How well do first-principles methods describe CsFe2Se3 (Cmcm)?

Debye temperature: calculated: r2SCAN+rVV10 176 K | expt.: 164 K (single crystal, calorimetric, T^3 term of the low-temperature specific heat)